Computed values

With vdW-DF, we obtain for ordered CuCl₀.₂₅I₀.₇₅ (Cm) (external pressure of 0.5 GPa) a volume of 29.0 Å³ per atom.
With PBE+U, we obtain for Sr₆Y₂Fe₄O₁₅ (C2) a volume of 15.6 Å³ per atom.
With DFT (LDA), we obtain for La2RuAlO6 (P4/mmm) a volume of 11.2 Å³ per atom.
With PET-OMat-S (machine-learned potential), we obtain for Sc5In3N8 (Pmm2) a lowest optical phonon at the zone centre (negative if imaginary) of 102.4 cm⁻¹.
Calculations on PbMg₂SSe₂ (P3̄m1) with DFT-r2SCAN yield a volume of 22.4 Å³ per atom.
Calculations on MnVCS (P3m1) (+2.4% (0001) biaxial strain) with PET-OMat-S (machine-learned potential) yield an energy relative to the unstrained cell of 12.61 meV/atom and a mean in-plane stress, positive in tension of 7.253 GPa.
Calculations on D023 zirconium trialuminide (I4/mmm) (+1.5% (001) biaxial strain) with PET-MAD-S 1.6 (machine-learned potential) yield an energy relative to the unstrained cell of 4.858 meV/atom and a mean in-plane stress, positive in tension of 3.113 GPa.
With PET-OMat-S (machine-learned potential), we obtain for Zr₅AgSb₃ (P6₃/mcm) (ε = +1.6% along [112̄0], all other strain components zero) an energy relative to the unstrained cell of 3.293 meV/atom and a uniaxial stress, positive in tension of 3.004 GPa.
Calculations on CoPd₂Ni (P3m1) with DFT-PBEsol yield a lattice constant a of 2.646 Å, a lattice constant c of 8.397 Å, a density of 10.78 g/cm³ and a mean distance to the nearest neighbour of 2.495 Å.
With DFT-PBE, we obtain for W₃VSi₅ (Imm2) a formation energy of -0.20 eV per atom.
With rev-vdW-DF2, we obtain for LiSbO₂ (P4mm) a lattice constant a of 3.794 Å, a lattice constant c of 4.060 Å, a density of 4.565 g/cm³ and a mean distance to the nearest neighbour of 1.997 Å.
With DFT-PBEsol, we obtain for a 2D slab of gallium monotelluride (GaTe) (strained +3% along both in-plane axes) a lowest optical phonon at the zone centre (negative if imaginary) of 40.61 cm⁻¹.
Calculations on GeSi7 (R3) with DFT-r2SCAN (remark: doubtful) yield a density of states within about 0.2 eV of the Fermi level of 0.075 states/eV per atom.
Calculations on ordered In₀.₅Ga₀.₅Te (P6̄m2) with vdW-DF-cx yield a bulk modulus of 30 GPa.
In the lab, NaTaO3 (Pm-3m) shows a volume of 12.15 Å³/atom (diffraction). With DFT-PBE, we obtain for cubic perovskite sodium metatantalate a volume of 12.6 Å³ per atom.
Calculations on Cs₂TlBiCl₆ (Fm3̄m) with PET-OMAD-S (machine-learned potential) yield a formation energy of -1.46 eV per atom.